PBEsol run on Al3Tl2In2Sb7 in No. 160 finished: volume = 32.8 Å³/atom
r2SCAN run on Pt6MoCr in No. 187 finished: calculated band gap = 0.00 eV
r2SCAN run on SnCd4Se5 in No. 166, at the lattice parameters of Cd4SnS5 finished: density of states within about 0.2 eV of the Fermi level = 0.112 states/eV per atom
HSE06 run on SnSrN2O8 in No. 12 finished: calculated smallest direct gap = 4.796 eV
r2SCAN run on SrB6 in No. 221 finished: volume = 10.5 Å³/atom
HSE06 run on AlHg7 in No. 225 finished: density of states within about 0.2 eV of the Fermi level = 0.283 states/eV per atom
LDA run on C20H28O4 in No. 2 finished: calculated band gap = 2.44 eV
GW (G0W0 from HSE06) run on CaBi2GeO6 in R3, on the lattice of CaBi2NbO6 finished: calculated band gap = 3.99 eV
LDA run on MoSe2 in C2/m, at 2 GPa finished: calculated band gap = 0.00 eV [measured: MoSe2 (2H, P63/mmc) at ambient pressure: band gap 1.1 eV (indirect, bulk)]
r2SCAN run on LaYAl2O6 in Imm2 finished: calculated band gap = 4.67 eV
MACE-MPA-0 (machine-learned potential) run on PtPdCo in No. 44 finished: bulk modulus = 197 GPa
rVV10 run on CaH2O2 in P-3m1 finished: elastic constant C33 = 52.53 GPa, elastic constant C44 = 13.45 GPa, Poisson's ratio (Hill average) = 0.262 [measured: C33 32.6 GPa (portlandite), C44 11.4 GPa (single crystal, Brillouin scattering), Poisson's ratio 0.305]
rMS-RPBEl run on PtCo2Pd in P3m1 finished: calculated band gap = 0.00 eV
SevenNet-0 (machine-learned potential) run on ZrAl2SrO6 in No. 123 finished: shear modulus (Hill average) = 109.0 GPa, Young's modulus (Hill average) = 276.8 GPa, elastic constant C11 = 337.3 GPa, elastic constant C12 = 149.4 GPa, elastic constant C13 = 125.1 GPa, elastic constant C33 = 332.7 GPa
SCAN+rVV10 run on Ga2AgRh4Fe in No. 123 finished: magnetic moment = 0.60 μB/atom
HSE06 run on YNiAg in Pmma finished: density of states within about 0.2 eV of the Fermi level = 0.560 states/eV per atom
DD-RSH-CAM run on PtSCl2 in No. 2, biaxially strained by -1.2% in the (100) plane finished: calculated band gap = 3.50 eV
LDA run on PbPtO3 in Cmcm finished: calculated band gap = 0.21 eV
HSE06 run on ordered ZrS0.2Se0.8Te in No. 156 finished: calculated band gap = 0.00 eV
r2SCAN run on Sn2CoCu3Ag2 in No. 6, under 6 GPa finished: calculated band gap = 0.00 eV
PBEsol run on Mo2VO8 in No. 164 finished: formation energy = -2.09 eV/atom
PBEsol run on Mo3Si4C7 in No. 160 finished: volume = 11.2 Å³/atom
r2SCAN run on Ti2VSi2C5 in No. 156 finished: calculated band gap = 0.00 eV
MACE-MPA-0 (machine-learned potential) run on In2MgTe4 in No. 40 finished: bulk modulus = 24 GPa
SCAN run on MnCsBr3 in No. 221 finished: largest spin moment on one atom = 4.380 μB [measured: MnCsBr3 (CsNiCl3 type, P63/mmc): ordered moment 3.5 μB (for Mn, 4.5 K)]
MACE-MPA-0 (machine-learned potential) run on TiO2 in P63/mmc, at 8 GPa finished: volume = 22.8 Å³/atom [measured: TiO2 (P42/mnm) at ambient pressure: volume 10.41 Å³/atom (diffraction)]
PBEsol run on AlCuS2 in No. 84 finished: bulk modulus = 14 GPa [measured: AlCuS2 (chalcopyrite, I-42d): bulk modulus 94 GPa]
r²SCAN+D3(BJ) run on Sb2SSeTe in No. 12, biaxially strained by -2% in the (100) plane finished: energy relative to the unstrained cell = 7.003 meV/atom, mean in-plane stress, positive in tension = -2.023 GPa
r²SCAN+rVV10 run on InB2N3 in No. 176 finished: volume = 11.0 Å³/atom
r²SCAN+D3(BJ) run on TiS3 in No. 11, +1.8% shear, axes [100] and [010] finished: energy relative to the unstrained cell = 0.660 meV/atom, shear stress = 0.643 GPa
optB88-vdW run on Ni3CoMn2 in No. 65 finished: magnetic moment = 1.34 μB/atom
HSE06+D3 run on C6H4BrNO3 in No. 14 finished: lattice constant a = 7.321 Å, lattice constant b = 10.80 Å, lattice constant c = 9.906 Å, density = 1.960 g/cm³, mean distance to the nearest neighbour = 1.216 Å, β of the conventional cell = 109.4 °